{"compound": "cubic LiAg3", "space_group": "Pm-3m", "method": "PET-OMat-S (machine-learned potential)", "volume per atom [A^3/atom]": 17.0}
{"compound": "Sr2FeO3Cl", "space_group": "P4/nmm", "method": "DFT (PBEsol)", "remark": "not the ground state", "volume per atom [A^3/atom]": 15.3, "measured": "volume 15.72 Å³/atom (diffraction)"}
{"compound": "orthorhombic HfNb2Zr3Zn6", "space_group": "Cmm2", "method": "DFT (PBEsol)", "volume per atom [A^3/atom]": 16.8}
{"compound": "K6Au2Si3Ge5", "space_group": "Pm", "method": "PET-MAD-S 1.6 (machine-learned potential)", "volume per atom [A^3/atom]": 29.9}
{"compound": "GeSb2Se4", "space_group": "R-3m", "method": "DFT-LDA", "volume per atom [A^3/atom]": 23.2}
{"compound": "nickeline (nickel monoarsenide)", "space_group": "P63/mmc", "method": "PET-OMAD-S (machine-learned potential)", "volume per atom [A^3/atom]": 14.0, "measured": "volume 14.07 Å³/atom (diffraction)"}
{"compound": "cubic Zr4Co4Bi3Sb", "space_group": "P-43m", "method": "PET-OMat-S (machine-learned potential)", "volume per atom [A^3/atom]": 19.8}
{"compound": "orthorhombic Ta2NbC3", "space_group": "Immm", "method": "DFT (PBEsol)", "volume per atom [A^3/atom]": 11.0}
{"compound": "rhombohedral BePbAs2", "space_group": "R3m", "method": "DFT (PBEsol)", "volume per atom [A^3/atom]": 23.1}
{"compound": "tetragonal Mg2SnSiN4", "space_group": "I-4", "method": "DFT (PBEsol)", "volume per atom [A^3/atom]": 12.2}
{"compound": "monoclinic TiMoS4", "space_group": "Cm", "method": "DFT-LDA", "volume per atom [A^3/atom]": 16.9}
{"compound": "tetragonal SnPb3O4", "space_group": "I4mm", "method": "rVV10", "volume per atom [A^3/atom]": 20.3}
{"compound": "Y2GaAlN4", "space_group": "Cm", "method": "DFT (PBEsol)", "volume per atom [A^3/atom]": 14.3}
{"compound": "monoclinic Cd3HgSeS3", "space_group": "Pm", "method": "DFT (PBE)", "volume per atom [A^3/atom]": 27.1}
{"compound": "hexagonal NaAgCO3", "space_group": "P63/mmc", "method": "r2SCAN meta-GGA", "volume per atom [A^3/atom]": 12.2}
{"compound": "trigonal SrMg2FeH8", "space_group": "P-3m1", "method": "DFT (PBE)", "volume per atom [A^3/atom]": 9.6}
{"compound": "tetragonal LiI3O8", "space_group": "P-4", "method": "SevenNet-0 (machine-learned potential)", "volume per atom [A^3/atom]": 15.8}
{"compound": "Co", "space_group": "Fm-3m", "method": "DFT (PBEsol)", "volume per atom [A^3/atom]": 10.5, "measured": "volume 11.13 Å³/atom (291 K, diffraction)"}
{"compound": "W2S3Se", "space_group": "Cm", "method": "PBE+D3(BJ)", "volume per atom [A^3/atom]": 18.0}
{"compound": "monoclinic Y3GaSc6N10", "space_group": "Pm", "method": "PET-MAD-S 1.6 (machine-learned potential)", "volume per atom [A^3/atom]": 12.3}
{"compound": "hexagonal Mg3Au", "space_group": "P63/mmc", "method": "DFT (PBE)", "volume per atom [A^3/atom]": 20.5, "measured": "volume 19.72 Å³/atom (diffraction)"}
{"compound": "SnGe2Si5", "space_group": "Amm2", "method": "GFN1-xTB (tight binding)", "volume per atom [A^3/atom]": 23.5}
{"compound": "chalcopyrite copper indium selenide", "method": "PET-OMAD-S (machine-learned potential)", "volume per atom [A^3/atom]": 24.1, "measured": "volume 24.30 Å³/atom (293 K, diffraction)"}
{"compound": "tetragonal gallium(III) phosphate (GaPO4)", "space_group": "I-4", "method": "DFT (PBE)", "volume per atom [A^3/atom]": 14.8, "measured": "GaPO4 (P3121): volume 12.60 Å³/atom (173 K, diffraction)"}